Formula; Symmetry; System; Theory; Remark; Result; experiment
orthorhombic TiNbSi4; Pmma, no. 51; -3% biaxial strain in the (001) plane; revPBE; -; electronic density of states near the Fermi level (within about 0.4 eV) 0.355 states/eV per atom; -
orthorhombic Hf2MoWSi8; C222, no. 21; -; WC; -; electronic density of states near the Fermi level (within about 0.4 eV) 0.299 states/eV per atom; -
trigonal TaMoS2Se2; P3m1, no. 156; -; LDA; -; electronic density of states near the Fermi level (within about 0.4 eV) 0.352 states/eV per atom; -
monoclinic WTiO4; P21/c, no. 14; -; LAK; -; electronic density of states near the Fermi level (within about 0.4 eV) 0.506 states/eV per atom; -
skutterudite-type NiP3; -; -; GGA-PBE; -; electronic density of states near the Fermi level (within about 0.4 eV) 0.446 states/eV per atom; -
Si6C; R3m; -2.25% uniaxial strain along [11-20]; GGA-PBEsol; -; "electronic density of states near the Fermi level (within about 0.4 eV) 0.128 states/eV per atom; E_strained − E_unstrained 3.520 meV per atom; uniaxial stress σ (positive in tension) -3.002 GPa"; -
trigonal TiMoSSe3; P3m1, no. 156; -3% biaxial strain in the (0001) plane; LDA; -; electronic density of states near the Fermi level (within about 0.4 eV) 0.360 states/eV per atom; -
monoclinic Pt3NiGe2Si2; Pm, no. 6; -2.4% uniaxial strain along [001]; revPBE; -; "electronic density of states near the Fermi level (within about 0.4 eV) 0.297 states/eV per atom; E_strained − E_unstrained 3.440 meV per atom; uniaxial stress σ (positive in tension) -3.104 GPa"; -
VO2(B); C2/m; -3% uniaxial strain along [100]; LDA; -; "electronic density of states near the Fermi level (within about 0.4 eV) 0.513 states/eV per atom; electron spin polarization in an energy window around E_F 51.19 %; largest atomic spin magnetic moment 0.770 μ_B"; -
trigonal Ta2NbN3; P3m1, no. 156; -; LAK; -; electronic density of states near the Fermi level (within about 0.4 eV) 0.234 states/eV per atom; -
TiMoN2; C2/m; -; GGA-PBE; -; electronic density of states near the Fermi level (within about 0.4 eV) 0.360 states/eV per atom; -
hexagonal CaPb2; P63/mmc, no. 194; -; PBE+D3(BJ); -; electronic density of states near the Fermi level (within about 0.4 eV) 0.431 states/eV per atom; -
trigonal TaVN2; P3m1, no. 156; -3% uniaxial strain along [0001]; LDA; -; electronic density of states near the Fermi level (within about 0.4 eV) 0.554 states/eV per atom; -
Ru7B3; P63mc; -; WC; -; electronic density of states near the Fermi level (within about 0.4 eV) 0.876 states/eV per atom; -
trigonal Ge6O; P-31c, no. 163; -; WC; -; electronic density of states near the Fermi level (within about 0.4 eV) 0.417 states/eV per atom; -
orthorhombic HfTiV2O8; Imm2, no. 44; -; r2SCAN+D3(BJ)-ATM; -; "electronic density of states near the Fermi level (within about 0.4 eV) 0.255 states/eV per atom; electron spin polarization in an energy window around E_F 99.83 %; largest atomic spin magnetic moment 1.051 μ_B"; -
FeZnTe2; P-4m2; +3.6% uniaxial strain along [110]; GGA-PBE; doubtful; electronic density of states near the Fermi level (within about 0.4 eV) 0.732 states/eV per atom; -
monoclinic PbSi5C5Sn; Cm, no. 8; on the lattice of GeSi5C5Sn; PW91; -; electronic density of states near the Fermi level (within about 0.4 eV) 0.176 states/eV per atom; -
monoclinic Ni2PAsS2; P21, no. 4; -2% biaxial strain in the (001) plane; GGA-PBE; -; "electronic density of states near the Fermi level (within about 0.4 eV) 0.501 states/eV per atom; E_strained − E_unstrained 9.284 meV per atom; mean biaxial stress (tension positive) -5.067 GPa"; -
trigonal CoAg3Cu2Sn6; P-3m1, no. 164; +2% uniaxial strain along [11-20]; r2SCAN+rVV10; -; electronic density of states near the Fermi level (within about 0.4 eV) 0.426 states/eV per atom; -
hexagonal HfNb5N6; P-6m2, no. 187; -; GGA-PBEsol; -; electronic density of states near the Fermi level (within about 0.4 eV) 0.240 states/eV per atom; -
hexagonal ScTaMn4; P-6m2, no. 187; +1.6% biaxial strain in the (0001) plane; GGA-PBE; -; electronic density of states near the Fermi level (within about 0.4 eV) 1.305 states/eV per atom; -
RuZrMo4N6; P3m1; -; r²SCAN; -; electronic density of states near the Fermi level (within about 0.4 eV) 0.519 states/eV per atom; -
rhombohedral YFe3; R-3m, no. 166; -; r²SCAN; -; "electronic density of states near the Fermi level (within about 0.4 eV) 0.866 states/eV per atom; electron spin polarization in an energy window around E_F -64.78 %; largest atomic spin magnetic moment 2.707 μ_B"; ordered moment = 1.77 μB (polycrystal, for Fe, 2 K, mean over Fe sites)